DFT results

Within DFT-PBEsol, orthorhombic La2TiO5 (under biaxial strain of +2% in the (010) plane) is found to have a V/N of 15 A^3/atom. In the lab, unstrained La2TiO5 (Pnma) shows a volume of 15.32 Å³/atom (diffraction).

Within PET-OMAD-S (machine-learned potential), C1 N4 Nb5 in R-3m, #166 (pressure: 9 GPa) is found to have a V/N of 10 A^3/atom.

Within DFT (LDA), As1 Ca1 Fe2 P1 in I4mm, #107 (under uniaxial strain of -3% in the [100] direction) is found to have a theoretical VBM–CBM gap of 0.0 eV.

As1 Br2 K1 Sr2 in P-6m2, #187 was studied in PBE+D2, where its ΔEf equals -1.7 eV atom⁻¹.

Within DFT-r2SCAN, Co1 Pd3 Pt4 Si8 in Pm, #6 (under uniaxial strain of +1.2% in the [100] direction) is found to have a theoretical VBM–CBM gap of 0.0 eV.

PbHgS2 in R-3m (at 2 GPa) was studied in DFT (LDA), where its relative change in volume ΔV/V0 equals -2.472 %.

Li2SrMgP2O8 in P-3 was studied in SevenNet-0 (machine-learned potential), where its VRH shear modulus G equals 46.59 GPa, its Hill-averaged Young's modulus equals 118.2 GPa, its c11 equals 154.0 GPa, its c12 equals 62.95 GPa, its c13 equals 50.15 GPa and its c33 equals 135.5 GPa.

Within mBJ, ordered Rb0.5Na0.5O4I in R-3m, #166 is found to have an effective mass of electrons of 1.00 mₑ.

ilmenite-type ZnSiO3 in R-3, #148 (pressure: 4.5 GPa) was studied in DFT-HSE06, where its theoretical lowest direct band-gap energy E_dir equals 6.350 eV.

Within MACE-MPA-0 (machine-learned potential), O2 Pd1 in P4_2/mnm, #136 is found to have a V/N of 11 A^3/atom.

Within r²SCAN+D3(BJ), ordered W0.25Mo0.75S2 in Pmm2, #25 is found to have a V/N of 18 A^3/atom.

Within GFN1-xTB (tight binding), ordered Zr0.25Ti0.75O2 in Cm, #8 (under biaxial strain of +1.6% in the (100) plane) (remark: doubtful) is found to have a directionally averaged hole effective mass (harmonic mean) of 3.635 mₑ.